First-principles data

- zircon (ZrSiO$_4$): revPBE volume 11.4 A^3/atom [expt.: volume 10.86 Å³/atom (diffraction)]
- orthorhombic SrPbO3 (Pnma): r2SCAN+D4 lattice parameter a 6.000 Å, cell length b 8.336 Å, c-axis lattice parameter 5.862 Å [expt.: a = 5.954 Å (powder, diffraction, on the paper's own axes)]
- EuIn$_2$As$_2$ (europium indium arsenide) (P6$_3$/mmc, no. 194): LDA volume 25.9 A^3/atom [expt.: volume 27.42 Å³/atom (90 K, diffraction)]
- dicalcium magnesium disilicate (P$\bar{4}$2$_1$m, no. 113): r2SCANh static k value 10.4 [expt.: static permittivity 11.7 (in the basal plane, 295 K, capacitance)]
- clathrate-I Ba$_4$Au$_3$Ge$_{20}$: r2SCAN+rVV10 volume 23.3 A^3/atom [expt.: volume 23.32 Å³/atom (diffraction)]
- zircon-type yttrium arsenate: PBEsol volume 13.0 A^3/atom [expt.: volume 12.40 Å³/atom (diffraction)]
- tellurium tetraiodide (I4$_1$/amd, no. 141), r2SCAN+rVV10 optimized structure: LC-ωPBE computed minimum direct energy gap 6.39 eV
- orthorhombic cobalt monophosphide: r2SCANh c$_{33}$ 361 GPa, c$_{44}$ 115 GPa, c$_{66}$ 124 GPa